First-principles data

In6Te2S (No. 12) by vdW-DF-C09 (remark: doubtful: it includes the strain energy of another functional's geometry) => E_f -0.26 eV/atom
InCuFe2Te4 (I-42m) by MACE-MPA-0 (machine-learned potential) (remark: without LO-TO splitting) => highest phonon wavenumber at q = 0 (without LO–TO splitting) 196 cm^-1
C51H33Cl3O4S4 (No. 1), 2 GPa by rVV10 => lattice constant a 8.550 Å, cell length b 9.071 Å, c 12.87 Å, density 1.697 g/cm3, mean nearest-neighbor separation 1.210 Å, shortest S–neighbor distance in the first coordination shell 1.463 Å; vs lab value: C51H33Cl3O4S4 (P1): a = 8.976, b = 9.301, c = 13.594 Å (single crystal, 150 K, single-crystal X-ray diffraction, on the paper's own axes)
FeCo2Ni5 (No. 65) by DFT (PBEsol) => lattice constant a 6.921 Å, cell length b 7.035 Å, c 3.446 Å, density 9.246 g/cm3, mean nearest-neighbor separation 2.441 Å
Al3NiRh (No. 156) by PET-OMat-S (machine-learned potential) => lowest Γ-point phonon frequency excluding acoustic modes (imaginary reported as negative) 175.5 cm^-1
high quartz (SiO2) by DFT (PBEsol) => theoretical E_gap 5.54 eV; vs lab value: SiO2 (phase not stated): band gap = 9.0 eV (300 K)
AuNi8CuSn2 (No. 156) by PET-OMat-S (machine-learned potential) (remark: without LO-TO splitting) => highest phonon wavenumber at q = 0 (without LO–TO splitting) 230 cm^-1
Cs2YScTe4 (P-3m1) by DD-PBE0 => theoretical E_gap 1.84 eV
ZnIn2SnP4 (No. 38) by PET-OMat-S (machine-learned potential) => cell volume per atom 24.9 Å^3/atom
InGa6P4Sb3 (No. 8), ε_[010] = +1.5%, uniaxial by r²SCANh => theoretical E_gap 0.87 eV
RuNi3Co2 (No. 156) by DFT (PBEsol) => cell volume per atom 11.0 Å^3/atom
Pd3Co (No. 194) by MACE-MPA-0 (machine-learned potential) => cell volume per atom 14.6 Å^3/atom
KFeAlH6 (No. 149) by DFT (PBEsol) => theoretical E_gap 1.39 eV
Fe4PtPdNi2 (No. 65), 2.5 GPa by DFT (PBEsol) => lattice constant a 5.177 Å, cell length b 10.27 Å, c 3.596 Å, density 11.16 g/cm3, mean nearest-neighbor separation 2.468 Å, shortest Pt–neighbor distance in the first coordination shell 2.567 Å
Zr6RuCd2 (No. 189) by DFT (PBEsol) => E_f -0.17 eV/atom
CaK2I4 (C2/m) by DFT (PBEsol) (remark: without LO-TO splitting) => highest phonon wavenumber at q = 0 (without LO–TO splitting) 182 cm^-1
Mn4Ir3PtSn4 (No. 215), tetrahedral spin order by BLYP => net magnetic moment μ 0.00 μ_B/atom
CaMgGe (P-62m), +0.8% uniaxial strain along [0001] by r2SCAN meta-GGA => avg. transverse strain ε_T -0.144 %
Ta4Nb3W (P4/mmm), -0.8% uniaxial strain along [100] by r2SCAN meta-GGA => electronic DOS in a window of about ±0.2 eV centered on the Fermi energy 1.220 states/eV per atom, E_strain 0.529 meV atom⁻¹, uniaxial normal stress (compression negative) -1.192 GPa
TiSiGe (No. 43) by MACE-MPA-0 (machine-learned potential) => cell volume per atom 15.0 Å^3/atom
C11H8BrN3O (No. 2) by r²SCAN+rVV10 (remark: doubtful) => m_e* 3.31 m_e
NbRh2 (No. 227), cell parameters taken from NbCo2 by DFT-LDA => electronic DOS in a window of about ±0.2 eV centered on the Fermi energy 1.098 states/eV per atom
Zr3MoRu2Si3 (No. 38), ε_[001] = -0.5%, uniaxial by r2SCAN meta-GGA => largest Si–ligand distance in the first coordination shell 2.823 Å, avg. transverse strain ε_T 0.154 %
ZrSn2Se6 (P-3m1) by SG4 (remark: doubtful: it includes the strain energy of another functional's geometry) => E_f -0.69 eV/atom